Sc2O3 (space group C2/m)
functional: LDA
volume: 11.5 Å³/atom
experimental value: Sc2O3 (Ia-3): volume 11.89 Å³/atom (296 K, diffraction)

Fe<sub>4</sub>Ir (space group I4/m, no. 87), +2.4% biaxial strain in the (100) plane, other dimensions held
functional: PET-OMat-S (machine-learned potential)
energy relative to the unstrained cell: 14.97 meV/atom
mean in-plane stress, positive in tension: 7.973 GPa

C<sub>14</sub>H<sub>10</sub> (space group P2<sub>1</sub>, no. 4)
functional: LDA
calculated smallest direct gap: 2.747 eV

CsCl-type scandium antimonide
functional: PET-MAD-S 1.6 (machine-learned potential)
energy of formation: -0.69 eV/atom
experimental value: ScSb (Fm-3m): formation enthalpy -224 kJ/mol (298 K, direct synthesis calorimetry)

CrMnSb2O8 (space group Cmmm), +1.5% shear strain between [010] and [100]
functional: AM05
net moment: 0.57 μB/atom

platinum diselenide (space group P6<sub>3</sub>/mmc, no. 194)
functional: vdW-DF2
remark: doubtful: it includes the strain energy of another functional's geometry
energy relative to the P21/c structure: 293.1 meV/atom

C16H10ZnN4O2 (space group P-1)
functional: HSE06+D3(BJ)
remark: doubtful: the cell isn't fully relaxed
energy of formation: -0.10 eV/atom

Ni<sub>2</sub>Al<sub>3</sub> (space group I4/mmm, no. 139), -2.4% uniaxial strain along [100]
functional: PBEsol
volume: 12.5 Å³/atom

Al7Bi3As2Sb2 (space group R3m)
functional: PET-MAD-S 1.6 (machine-learned potential)
shear modulus (Hill average): 28.77 GPa
Young's modulus (Hill average): 72.85 GPa
elastic constant C11: 92.94 GPa
elastic constant C12: 32.59 GPa
elastic constant C13: 27.29 GPa
elastic constant C33: 106.7 GPa

La4NbZrO10 (space group Amm2)
functional: rMS-RPBEl
density of states within about 0.4 eV of the Fermi level: 0.369 states/eV per atom

2H delafossite copper aluminum oxide, +1% biaxial strain in the (10-10) plane
functional: PBEsol
volume: 10.2 Å³/atom
experimental value: unstrained CuAlO2 (P63/mmc): volume 9.99 Å³/atom (diffraction)

V<sub>5</sub>Se<sub>4</sub> (space group I4/m, no. 87), at 12 GPa
functional: r2SCAN
density of states within about 0.2 eV of the Fermi level: 0.603 states/eV per atom